DFT results

cubic RbCl in Pm-3m | PBEsol | cell volume per atom 29.4 Å³/atom [experiment: RbCl (Fm-3m): volume = 35.60 Å³/atom (diffraction)]
In3Se2S in Cm | PET-OMAD-S+D3(BJ) (machine-learned potential) | cell volume per atom 26.4 Å³/atom
monoclinic GeHf2O6 in C2 | PBEsol | cell volume per atom 16.7 Å³/atom
trigonal ordered Mg0.5Cd0.5S in P3m1 | PET-MAD-S 1.6+D3(BJ) (machine-learned potential) | cell volume per atom 23.6 Å³/atom
AlPb2NbO6 in Pmm2 | MACE-MPA-0 (machine-learned potential) | cell volume per atom 13.0 Å³/atom
ThB6 in Pm-3m | PBEsol | cell volume per atom 9.7 Å³/atom [experiment: volume = 9.94 Å³/atom (diffraction)]
trigonal Cu2Al3 in P-3m1 | EAM (force field) | cell volume per atom 13.7 Å³/atom
monoclinic ZrGeO4 in C2/m | MACE-MPA-0 (machine-learned potential) | cell volume per atom 13.5 Å³/atom [experiment: ZrGeO4 (I41/a): volume = 10.41 Å³/atom (diffraction)]
trigonal Li3Al2GaO6 in P31m | MACE-MPA-0 (machine-learned potential) | cell volume per atom 10.6 Å³/atom
2H-AlP | GFN1-xTB (tight binding) | cell volume per atom 21.5 Å³/atom
Y4P2Se3 in P-6m2 | PBEsol | cell volume per atom 25.8 Å³/atom
SrCaCu3O5 in Imm2 | RPBE | cell volume per atom 12.7 Å³/atom
BaAl4 in I4/mmm | MACE-MPA-0 (machine-learned potential) | cell volume per atom 23.7 Å³/atom
triclinic Ta2Nb2As3P in P1 | PET-MAD-S 1.6 (machine-learned potential) | cell volume per atom 17.1 Å³/atom
monoclinic Sc3InGa2N6 in C2/m | PBE | cell volume per atom 11.3 Å³/atom
trigonal CdHg2SeTe2 in P3m1 | PBE | cell volume per atom 34.4 Å³/atom
antifluorite Li2O | PBE | cell volume per atom 8.2 Å³/atom [experiment: volume = 8.22 Å³/atom (diffraction)]
CuPt-type In0.5Al0.5P | MACE-MPA-0+D3(BJ) (machine-learned potential) | cell volume per atom 22.9 Å³/atom
monoclinic NaOH | PBEsol | cell volume per atom 10.4 Å³/atom [experiment: volume = 10.98 Å³/atom (diffraction)]
CaCu5-type LaNi5 | PBE | cell volume per atom 14.4 Å³/atom [experiment: volume = 14.46 Å³/atom (diffraction)]
monoclinic Sb6STe8 in C2/m | PET-OMat-S+D3(BJ) (machine-learned potential) | cell volume per atom 30.8 Å³/atom
Mo2AlN3 in R32 | PET-OMat-S (machine-learned potential) | cell volume per atom 9.8 Å³/atom
cubic ordered Sn0.125Si0.375Ge0.5 in P-43m | PET-MAD-S 1.6 (machine-learned potential) | cell volume per atom 23.1 Å³/atom
cubic TlAg3 in Fm-3m | PBE+D3(BJ) | cell volume per atom 18.9 Å³/atom
monoclinic InAlB4N6 in Cm | MACE-MPA-0 (machine-learned potential) | cell volume per atom 8.1 Å³/atom
tetragonal Ba2ZrTiO6 in P4mm | SevenNet-0 (machine-learned potential) | cell volume per atom 14.5 Å³/atom
cubic ordered Mg0.25Zn0.75O in Pm-3m | LDA | cell volume per atom 9.3 Å³/atom
hexagonal ordered Ge0.75Si0.25 in P63mc | PET-OMat-S (machine-learned potential) | cell volume per atom 22.9 Å³/atom
rhombohedral AgBiS2 in R-3m | PBEsol | cell volume per atom 21.2 Å³/atom [experiment: AgBiS2 (P-3m1): volume = 22.79 Å³/atom (diffraction)]
orthorhombic ZnGeN2 | MACE-MPA-0 (machine-learned potential) | cell volume per atom 11.8 Å³/atom [experiment: volume = 11.40 Å³/atom (diffraction)]
Ga5As3Sb2 in Cm | PBE | cell volume per atom 26.1 Å³/atom
graphite (C) in P63/mmc | LDA | cell volume per atom 8.7 Å³/atom [experiment: volume = 8.82 Å³/atom (diffraction)]